Computed values

| formula | symmetry | case | method | remark | result | experimental value |
|---|---|---|---|---|---|---|
| calcium manganite | #62 | (100) slab, 8.0 Å film | DFT (LDA) | not the ground state | ionization potential 5.83 eV | - |
| Zn<sub>2</sub>SO | #156 | - | MACE-MPA-0 (machine-learned potential) | - | volume 15.9 Å³ per atom | - |
| CdMgBr<sub>2</sub>I<sub>2</sub> | #25 | S substituting for I (S<sub>I</sub>) (next to 2 Cd), 1 in 8 | DFT-PBE | doubtful: the moment doesn't fit the electron count, so bands are partly filled on this k-mesh | net spin moment of the cell 0.870 μB; largest spin moment on one atom 0.376 μB | - |
| LiHg<sub>3</sub> | #194 | - | r2SCAN+D3(BJ) | doubtful | density of states within about 0.4 eV of the Fermi level 0.252 states/eV per atom | - |
| cadmium diarsenide | #98 | neutral Cd on the As site (Cd<sub>As</sub>), 24-atom cell, As-rich | PBEsol+D3 | doubtful: it includes the strain energy of another functional's geometry | defect formation energy 1.64 eV | - |
| LiAg2Al | Fm-3m | neutral Al vacancy, 32-atom cell | DFT-PBE | doubtful | density of states within about 0.4 eV of the Fermi level 0.281 states/eV per atom | - |
| ZnN2O6 | Pa-3 | - | HSE06@PBE | - | theoretical widest gap near the Fermi level 5.543 eV; theoretical gap between filled and empty levels 5.543 eV | - |
| rock-salt SrO | Fm-3m | - | MACE-MPA-0 (machine-learned potential) | - | highest zone-centre vibration of the computed cell 298.6 cm⁻¹ | - |
| GeSiO4 | I41md | Bi substituting for Ge, 1 in 6 | MACE-MPA-0 (machine-learned potential) | - | substitution energy 4.67 eV | - |
| GeSi2N4 | P21/m | (010) surface, 7.5 Å film | HSE06@PBE | - | theoretical band gap 2.18 eV | - |
| GeSi2C2Sn | I-4m2 | Ga substituting for Ge, 1 in 5 | DFT-PBEsol | - | density of states within about 0.4 eV of the Fermi level 0.224 states/eV per atom | - |
| O'3-sodium nickel oxide | - | N substituting for O (N<sub>O</sub>), 25% N | DFT-PBEsol | - | density of states within about 0.4 eV of the Fermi level 0.282 states/eV per atom; spin polarisation near the Fermi level 82.31 %; net spin moment of the cell 1 μB; largest spin moment on one atom 0.730 μB | - |
| Ga<sub>4</sub>Se<sub>3</sub>S | #8 | 2D sheet, 2 layers | DFT (LDA) | doubtful | ionization potential 5.49 eV | - |
| diamond-cubic Ge | Fd-3m | - | DFT-PBEsol | - | bulk modulus 68 GPa | bulk modulus = 77.2 GPa |
| Ge<sub>3</sub>Si<sub>3</sub>N<sub>8</sub> | #6 | - | DFT-PBEsol | - | lattice constant a 7.822 Å; lattice constant b 2.994 Å; lattice constant c 7.829 Å | - |
| InH<sub>3</sub>O<sub>3</sub> | #176 | - | DFT (r2SCAN) | - | theoretical band gap 3.20 eV | InH3O3 (cubic, Im-3): band gap = 4.99 eV (powder, UV-vis diffuse reflectance) |
| anhydrite (calcium sulfate) | - | (100) slab, 3.5 Å film | HSE06@PBE | - | electron affinity 1.61 eV | - |
| CaCdCl<sub>4</sub> | #12 | 2D sheet, 1 layer | PBE+D3(BJ) | - | ionization potential 8.06 eV | - |
| C<sub>2</sub>P<sub>2</sub>Te | - | 2D sheet | DFT (r2SCAN) | - | work function 5.29 eV | - |
| TaWMo2Se8 | P3m1 | Br substituting for Se (site 5 of 8), 1 in 24 | GFN1-xTB (tight binding) | - | density of states within about 0.4 eV of the Fermi level 0.218 states/eV per atom | - |
| HfZrO4 | Pmmn | - | DFT-PBE | - | volume 11.4 Å³ per atom | - |
| RuCo<sub>2</sub>PtAl<sub>4</sub> | #65 | neutral Al on the Pt site (Al<sub>Pt</sub>), under -1.5% of biaxial strain in the (001) plane ({100} on the underlying tetragonal axes), 32-atom cell | DFT (LDA) | - | density of states within about 0.4 eV of the Fermi level 0.407 states/eV per atom | - |
| Hf<sub>2</sub>TiC<sub>3</sub> | #164 | - | DFT-PBEsol | without LO-TO splitting | top optical phonon 693 cm⁻¹ | - |
| lacunar spinel GaNb<sub>4</sub>Se<sub>8</sub> | - | - | DFT (LDA) | doubtful | density of states within about 0.4 eV of the Fermi level 0.471 states/eV per atom | - |
| Hf<sub>2</sub>ZrTiO<sub>8</sub> | #82 | - | RPBE | - | theoretical widest gap near the Fermi level 3.428 eV; theoretical gap between filled and empty levels 3.428 eV | - |
| Pb2TeS | P4/mmm | neutral Te-on-Pb antisite (next to 2 S and 4 Te), 32-atom cell | DFT-PBEsol | doubtful: the moment doesn't fit the electron count, so bands are partly filled on this k-mesh | net spin moment of the cell 0.520 μB; largest spin moment on one atom 0.110 μB | - |
| GeBiSbS<sub>4</sub> | #160 | neutral Sb on the Ge site (Sb<sub>Ge</sub>), 28-atom cell, from the pure elements | MACE-MPA-0 (machine-learned potential) | doubtful: it includes the strain energy of another functional's geometry | defect formation energy 0.07 eV | - |
| Ti2ZnSn | Pmmm | (110) surface, 7.1 Å film | DFT-PBE | - | density of states within about 0.2 eV of the Fermi level 1.286 states/eV per atom | - |
| Nb<sub>3</sub>Ag | #10 | neutral Ag on the Nb site (Ag<sub>Nb</sub>) (site 1 of 2), 32-atom cell | DFT (r2SCAN) | - | mean outward shift of the defect site's first shell of neighbours 0.017 Å; largest shift of a host atom 0.118 Å | - |
| Nb4TiN5 | I4/mmm | - | PET-MAD-S 1.6 (machine-learned potential) | - | volume 10.5 Å³ per atom | - |
| hexagonal close-packed aluminum | - | - | revPBE+D3(BJ) | - | theoretical band gap 0.00 eV | Al (phase not stated): band gap = 0 eV (a metal, no gap) |
| CrSi2-type HfSn<sub>2</sub> | - | (0001) slab, 12.8 Å film | DFT-PBEsol | doubtful: it includes the strain energy of another functional's geometry | surface energy 1.39 J/m² | - |